DFT results

With PBEsol, we obtain for ThPt2 (I4/mmm) an electrical resistivity anisotropy ratio (max/min) of 1.53, a phonon-limited resistivity along the most conductive direction at 300 K of 5.19 μΩ-cm, a line resistivity at 8 nm linewidth and 300 K (square cross-section) of 18.5 μΩ-cm, a τ_Drude(300 K) of 31.5 fs, a plasma frequency (PBEsol) of 5.14 eV and a phonon-limited electrical resistivity at 77 K from the Ziman formula of 1.17 μΩ-cm.
Calculations on orthorhombic Au3Zr (Pmmn) with r2SCAN yield a formation energy per atom of -0.5 eV per atom.
With Boltzmann equation in r2SCAN, we obtain for Ba2OsN4 (P21/m) (temperature: 300) a direction-averaged lattice contribution to the thermal conductivity at 300 K from Boltzmann transport theory at the r2SCAN level of 1.07 W/(m K).
Calculations on SnO (Cmce) with r2SCAN+rVV10 yield a conduction-band density of states effective mass of 0.91 m0, a m*_e along the lightest axis of 0.26 m0, a maximum directional electron effective mass of 0.55 m0, a splitting between the lowest and next conduction bands at the conduction band minimum of 1.26 eV, a hole density-of-states effective mass of 1.39 m0 and a hole effective mass in the lightest direction of 0.33 m0.
Calculations on rhombohedral Bi2Sr4Te3I2 (R-3m) with HSE06 with spin-orbit coupling yield a SOC-included electronic gap at the HSE06 level of 0.11 eV and a topologically nontrivial band gap calculated with HSE06 of 0.11 eV.
Calculations on orthorhombic Cs2Na3C2N7 (Fmmm) (temperature: 300) with PET-MAD, anharmonic (SCPH), on a structure that the potential relaxed and DFT didn't yield a static frequency of the softest supercell mode at 300 K from SCPH with an MLIP of -55 cm^-1, a lowest cell-doubling ω_static (SCPH, 300 K, MLIP) of -55 cm^-1, a static SCPH frequency of the lowest zone-center optical mode (when polar) at 300 K using an MLIP of -52 cm^-1 and an anharmonicity measure σ^A at 300 K (SCPH, MLIP) of 0.26.
With HSE06, we obtain for rhombohedral BaSbO3 (R-3) a calculated minimum direct band gap of 2.84 eV and a density of 6.72 g/cm3. In the lab, BaSbO3 (breathing-distorted cubic perovskite, Fm-3m) shows a smallest direct gap of 2.54 eV (powder, 300 K, diffuse reflectance spectroscopy).
With Boltzmann equation in r2SCAN+rVV10, we obtain for tetragonal ZnCaAsF (P4/nmm) (temperature: 300) a direction-averaged lattice contribution to the thermal conductivity at 300 K from Boltzmann transport theory at the r2SCAN level of 4.18 W/(m K).